According to DFT (r2SCAN), SrAg2IrF8 (P2/m) has a density of 6.191 g cm⁻³, an average nearest-neighbor distance ⟨d<sub>NN</sub>⟩ of 2.141 Å, a length of lattice vector a of 4.232 Å, a lattice constant b of 7.480 Å, a unit-cell edge length c of 5.524 Å and a β angle of the conventional unit cell of 96.66 deg.

According to SevenNet-l3i5 (machine-learned potential), Ru2PtAl3 (P4/mmm) (at 20 GPa) has an atomic volume of 12.8 Å^3/atom.

At the PET-MAD-S 1.6 (machine-learned potential) level, Cu3W13 (Amm2) shows a lowest ω<sub>opt</sub>(Γ) (< 0 if imaginary) of 85.43 1/cm.

At the DFT-PBEsol level, RhAu4 (Immm) shows a bulk modulus of 193 GPa.

At the LDA (VWN) level, trigonal LaMg<sub>2</sub>As<sub>2</sub> (P-3m1) (ε<sub>biax</sub> = +3% in the (0001) plane) shows a density of electronic states g(E) within roughly 0.2 eV on either side of the Fermi level of 0.461 states/eV per atom.

According to rev-vdW-DF2, monoclinic AlYCl<sub>6</sub> (C2) (ε<sub>biax</sub> = -1% in the (001) plane) (remark: doubtful) has a reciprocal of the direction-averaged inverse hole effective mass of 1.770 mₑ.

According to DFT (LDA), tetragonal PtFe<sub>2</sub>Mn (I-4m2) (remark: not the ground state; doubtful; without LO-TO splitting) has a highest optical phonon frequency at Γ of 263 1/cm.

According to hybrid DFT (HSE06), SrSi2-type barium disilicide (ε<sub>biax</sub> = -1.2% in the (001) plane) has a theoretical direct gap E<sub>g</sub>,dir of 0.366 eV, an energy relative to the unstrained structure of 2.473 meV per atom and a mean in-plane normal stress in the tension-positive convention of -1.288 GPa. As measured, BaSi2 (Pnma) has a smallest direct gap of 1.39 eV (film, 500 nm, 295 K, direct absorption edge from photocurrent spectrum).

At the DFT-PBEsol level, tetragonal MoCrN<sub>2</sub> (P4/mmm) (under 6 GPa pressure) shows a magnetic moment per atom of 0.45 μB/atom.

At the hybrid DFT (HSE06) level, monoclinic ordered MnSi<sub>0.5</sub>Ge<sub>0.5</sub> (P2<sub>1</sub>) (ε<sub>biax</sub> = -1.6% in the (001) plane) shows a theoretical E<sub>gap</sub> of 0.00 eV.

According to DFT-PBEsol, hexagonal Cr<sub>6</sub>HfP<sub>4</sub> (P-6m2) has an enthalpy of formation of -0.65 eV/atom.

According to DFT-PBEsol, orthorhombic Zn<sub>2</sub>Co<sub>3</sub>B<sub>2</sub> (Cmmm) has an enthalpy of formation of -0.18 eV/atom.